Simulation summary

According to HSE06, a neutral Y vacancy (site 1 of 3) in Y5ScSb6 (C2/m) (36-atom cell, from the pure elements) (remark: doubtful: it includes the strain energy of another functional's geometry) has a ΔE_f of 5.5 eV.
At the HSE06 level, a neutral Ga vacancy (site 2 of 3) in Y2PtGa8 (P4/mmm) (33-atom cell, from the pure elements) (remark: doubtful: it includes the strain energy of another functional's geometry) shows a ΔE_f of 1.1 eV.
In the lab, undoped Ba5Nb4O15 (P-3m1) shows a band gap of 3.59 eV (powder, UV-vis diffuse reflectance). According to HSE06, a selenium-on-oxygen substitution (site 3 of 3) in hexagonal perovskite Ba5Nb4O15 (1 in every 15 substituted) has a calculated largest gap near E_F of 2.416 eV and a calculated E_LUMO − E_HOMO of 2.416 eV.
According to LDA, a (10-10) film of Zr6Ga2Al (about 13 Å thick (on the ordered crystal's own axes), with In for the outermost Ga) has a density of states within about 0.2 eV of the Fermi energy of 1.322 states/eV per atom.
At the r2SCAN+SOC level, a silver-on-magnesium substitution in MgScZnIn (F-43m) (1 in every 8 substituted) shows an energy of substitution of 0.2 eV.
According to rev-vdW-DF2, a neutral Zr-on-Hf antisite (site 4 of 4) in Hf4ZrS8Te2 (P3m1) (45-atom cell, from the pure elements) (remark: doubtful: it includes the strain energy of another functional's geometry) has a ΔE_f of -0.1 eV.
At the r²SCAN level, a gallium-on-aluminum substitution (next to 5 Al) in BaRhAl6 (P4/mmm) (1 in every 24 substituted) shows an energy of substitution of -0.6 eV.
According to GGA-PBEsol, a neutral zinc monovacancy (next to 2 Ga and 1 Zn) in Ba3Zn4Ga2 (C2/m) (27 atoms/cell) has a density of states within about 0.4 eV of the Fermi energy of 0.884 states/eV per atom.
At the GGA-PBEsol level, LiAgSb2O4 (Pm) shows a shear modulus (VRH average) of 15.37 GPa, an aggregate Young's modulus Y (VRH) of 39.96 GPa, a highest Gamma-point phonon wavenumber of the calculated cell of 648.7 1/cm, a ν_VRH of 0.300, a v_L (polycrystal) of 3.047 km/s and a transverse wave speed c_T in a polycrystalline solid of 1.627 km/s.
At the PBEsol+DMFT level, MgSc2Co (P4/mmm) shows a largest lasting magnetic moment of any d shell in the paramagnetic regime of 0.459 μB and a maximum instantaneous local moment of a d shell of 1.474 μB.
According to LDA, SrGeN2 (I-42d) has a calculated largest gap near E_F of 2.642 eV and a calculated E_LUMO − E_HOMO of 2.642 eV.
At the r2SCAN+SOC level, a (010)-oriented TiMo3 surface (Cmmm) (4.5 Å thick layer) (remark: doubtful) shows a density of states within about 0.2 eV of the Fermi energy of 1.201 states/eV per atom.